Simulation summary

| formula | symmetry | system | theory | result | experiment |
|---|---|---|---|---|---|
| pyrochlore Y2Mn2O7 | - | - | r2SCAN | ρ_calc 5.47 g/cm3; energy relative to the most stable decomposition products -76 meV atom⁻¹; cohesive energy of the solid 6.09 eV per atom | - |
| CaMnN2 | P21/c, #14 | double counting: following, bands: pbesol, kelvin: 600 | PBEsol+DMFT at 600 K, paramagnetic | paramagnetic DMFT band gap 0.0 eV; m*/m_DFT from DMFT 1.60; coefficient of the T-linear electronic heat capacity per formula unit in DMFT 13.1 mJ/(mol K²); max. long-lived local moment mz (DMFT, PM phase) 0.64 μ_B; maximum instantaneous local moment along a single axis (DMFT) 2.04 μ_B | - |
| FeSc2Te4 | P2/m, #10 | - | r2SCAN+rVV10 | maximum atomic magnetic moment μ_max 3.37 μ_B; magnetisation μ0M 0.00 T; magnitude of the spin polarisation P at the Fermi energy 0.00 %; energy of the lowest non-ferromagnetic order relative to the ferromagnetic state -34.3 meV per magnetic atom | - |
| Cu2ZnMn(AsO4)2 | C2/m, #12 | - | r2SCAN | ρ_calc 5.50 g/cm3; energy relative to the most stable decomposition products 85 meV atom⁻¹; cohesive energy of the solid 4.21 eV per atom | - |
| InGaO2 | Amm2, #38 | - | r2SCAN+rVV10 | magnetization M 0.0 μ_B/atom | - |
| Na2MgMoO4 | Pmn21, #31 | - | r2SCAN+U | calculated energy gap 2.4 eV | - |
| fluorite-type PtAl2 | Fm-3m | - | the RPA on formation and cohesion (on r2SCAN's orbitals) | energy of formation from the elements within the RPA -0.90 eV per atom; E_coh (RPA) 4.91 eV per atom | formation enthalpy -252 kJ/mol, or -0.8706 eV/atom (quoted from the de Boer and Pretorius compilations) |
| BeTa2O6 | P321, #150 | - | r2SCAN | shear modulus of elasticity 110 GPa; elastic modulus 271 GPa | - |
| SrFeSi2O6 | P63/mcm, #193 | - | r2SCAN+U | magnetization M 0.0 μ_B/atom | - |
| Gd2Cr2O7 | I41/a, #88 | - | r2SCAN+U | formation energy from the elements -2.9 eV per atom | - |
| RuO2 | Pbcn | (110) surface | r2SCAN | E_vac − E_VBM 6.2 eV | - |
| WFe3 | P63/mmc, #194 | spin-restricted | r2SCAN | formation energy from the elements 0.5 eV per atom | - |
| CoTiO3F | Cc, #9 | - | r2SCAN+U | maximum atomic magnetic moment μ_max 2.92 μ_B; magnetisation μ0M 0.00 T; energy of the lowest non-ferromagnetic order relative to the ferromagnetic state -101 meV per magnetic atom | - |
| AuSbO | Pcca, #54 | - | r2SCAN+rVV10 | ρ_calc 8.51 g/cm3; energy relative to the most stable decomposition products 284 meV atom⁻¹; cohesive energy of the solid 3.68 eV per atom; D(EF) 0.11 per eV per atom | - |
| Ba2SrAl2N4 | Pnn2, #34 | - | r2SCAN | formation energy from the elements -1.1 eV per atom | - |
| LiBi | Cmcm, #63 | spin-restricted | optB86b-vdW | volume 26 A^3/atom | - |